Simulation summary

With PBE, we obtain for trigonal S6 Sn2 Ta1 (#164) (remark: doubtful: it includes the strain energy of another functional's geometry) a formation energy of -0.54 eV per atom. Calculations on Pb2ZrSnO6 (I4/m) with LDA (remark: doubtful: it includes the strain energy of another functional's geometry) yield a formation energy of -2.34 eV per atom. Calculations on orthorhombic Au1 Cu2 Pt1 Zn4 (#47) with RPBE (remark: doubtful: it includes the strain energy of another functional's geometry) yield a formation energy of -0.18 eV per atom. Calculations on HfMoN2 (P-3m1) with PBEsol (remark: doubtful: it includes the strain energy of another functional's geometry) yield a formation energy of -1.24 eV per atom. Calculations on In4SeS3 (P-6m2) with PBE+D3(BJ) yield a formation energy of -0.57 eV per atom. With r²SCAN, we obtain for YBO3 (Pm-3m) a formation energy of -2.53 eV per atom. Calculations on trigonal Hf1 Se6 Sn2 (#164) with r²SCAN+rVV10 (remark: doubtful: it includes the strain energy of another functional's geometry) yield a formation energy of -0.81 eV per atom. Calculations on rhombohedral Hg1 Te2 Zn1 (#160) with PET-OMat-S (machine-learned potential) yield a formation energy of -0.30 eV per atom. Calculations on trigonal Ga2 In2 Se3 Te1 (#156) with r²SCAN+D3(BJ) yield a formation energy of -0.57 eV per atom. Calculations on orthorhombic C2 Mn1 Nb1 (#38) with PBEsol yield a formation energy of 0.36 eV per atom. Calculations on monoclinic Si4 Ti3 Zr1 (#6) with RPBE yield a formation energy of -0.76 eV per atom. Calculations on monoclinic C4 Eu1 Zr1 (#12) with SevenNet-0 (machine-learned potential) (remark: doubtful: it relaxed to a cell whose proportions differ from the given one's by over 8%) yield a formation energy of -0.14 eV per atom. Calculations on trigonal Cd1 Te2 Zn1 (#156) with PET-OMat-S (machine-learned potential) yield a formation energy of -0.45 eV per atom. With WC, we obtain for hexagonal Fe1 Te1 (#194) (remark: doubtful: it includes the strain energy of another functional's geometry) a formation energy of 0.20 eV per atom. Calculations on hexagonal S3 W1 (#191) with PET-MAD-S 1.6 (machine-learned potential) yield a formation energy of -0.16 eV per atom. Calculations on Sr2AlNbO6 (P4/mmm) with r²SCAN yield a formation energy of -3.29 eV per atom. Calculations on hexagonal Hf1 N2 Zr1 (#187) with RPBE yield a formation energy of -1.54 eV per atom. Calculations on cubic Cd1 Pt3 (#221) with PET-MAD-S 1.6 (machine-learned potential) yield a formation energy of -0.24 eV per atom. With PBEsol, we obtain for tetragonal Cd1 H4 Pb1 (#123) a formation energy of 0.38 eV per atom. Calculations on monoclinic Al1 Ga1 (#8) with SevenNet-0 (machine-learned potential) yield a formation energy of 0.03 eV per atom. With PBE, we obtain for Dy9Cr4P (P63/mmc) a formation energy of 0.01 eV per atom. Experiment gives SiC (F-43m) a formation enthalpy of -73.1 kJ/mol (give or take 0.033, at 298 K). Calculations on 3C-SiC with PET-OMat-S (machine-learned potential) yield a formation energy of -0.27 eV per atom. Calculations on tetragonal Ba1 Ge1 W1 (#129) with LDA (remark: doubtful: it includes the strain energy of another functional's geometry) yield a formation energy of -0.13 eV per atom. In experiments on Ge1 Sb2 Te4 (R-3m), the formation enthalpy is -79.14 kJ/mol (layered tetradymite-like, 298 K, silver-saturated, extrapolated from 455-505 K, EMF of galvanic cells). With TPSS, we obtain for rhombohedral Ge1 Sb2 Te4 (#166) (remark: doubtful: it includes the strain energy of another functional's geometry) a formation energy of 0.01 eV per atom. Calculations on beta-NaFeO2-type LiGaSe2 with LDA yield a formation energy of -0.92 eV per atom. Calculations on trigonal In1 N3 Sc2 (#164) with PBEsol yield a formation energy of -1.32 eV per atom. Calculations on WMo3Te8 (P-6m2) with rev-vdW-DF2 yield a formation energy of -0.21 eV per atom. Calculations on rhombohedral Mo1 S1 Te1 (#160) with PBE+D3(BJ) yield a formation energy of -0.61 eV per atom. As measured, Cu2In (P63/mmc) has a formation enthalpy of -24 kJ/mol (η). Calculations on η-Cu2In (P63/mmc) with PBEsol yield a formation energy of 0.07 eV per atom. With PBE, we obtain for orthorhombic Hf3 N5 Ru2 (#71) a formation energy of -0.90 eV per atom. With PBEsol, we obtain for Ru2Pd5Ge2Si2 (P3m1) a formation energy of -0.36 eV per atom. With PBE, we obtain for tetragonal O6 Pb1 Sr1 Zr2 (#123) a formation energy of -2.83 eV per atom.